DFT results

According to r²SCAN, Ta2Fe3Al [P4/mmm] has an atomic volume of 13.4 Å3/atom.
According to SevenNet-0 (machine-learned potential), Mo3Co3Cu [R3m] (under 16 GPa pressure) has an atomic volume of 12.4 Å3/atom.
At the r²SCAN level, Mn2Ir2Co2GaSi [P-4m2] (-0.75% biaxial strain in the (001) plane) shows a theoretical band gap of 0.00 eV.
At the HSE level, KBiSTe [R3m] shows a theoretical E_g^dir of 2.074 eV.
According to r²SCAN, Pb3Ge2Sn [I-4m2] (-1.5% (001) biaxial strain) has a density of electronic states g(E) within roughly 0.2 eV on either side of the Fermi level of 0.237 states/eV per atom, a total energy per atom referenced to zero strain of 2.784 meV per atom and an avg. in-plane stress (+ = tension) of -0.732 GPa.
According to SCAN, H-type lanthanum disilicate (under uniaxial strain of -1.6% in the [010] direction) has a theoretical band gap of 5.52 eV.
At the r2SCAN+D3(BJ) level, C8H18N2O4 [C2/m] shows an atomic volume of 8.0 Å3/atom. As measured, it has a volume of 8.38 Å³/atom (298 K, diffraction).
At the PET-OMat-S (machine-learned potential) level, BaGa2Te4 [Cccm] shows a Hill-averaged shear modulus G_H of 11.01 GPa, an aggregate Young's modulus Y (VRH) of 27.44 GPa, a Hill-averaged Poisson ratio of 0.246, an isotropic aggregate V_P of 2.540 km/s, a transverse sound velocity v_t of the polycrystalline aggregate of 1.475 km/s and a Debye temperature Θ_D from the average sound velocity of 146.4 K.
According to PBEsol+D3(BJ), Cs2KRbMg2Cd2Sb4 [Fmm2] has a theoretical band gap of 0.23 eV.
According to r2SCAN+D3(BJ), SnAu2H8 [P-1] (under uniaxial strain of +0.8% in the [100] direction) has an atomic volume of 11.2 Å3/atom.
At the PBEsol+D3 level, Mg3Hg3Se5Te [P3m1] (remark: doubtful: it includes the strain energy of another functional's geometry) shows a ΔH_f of -0.65 eV atom⁻¹.
At the mTASK level, MoFeIr2 [P4/mmm] (under uniaxial strain of +2.4% in the [001] direction, other dimensions fixed) shows a theoretical band gap of 0.00 eV.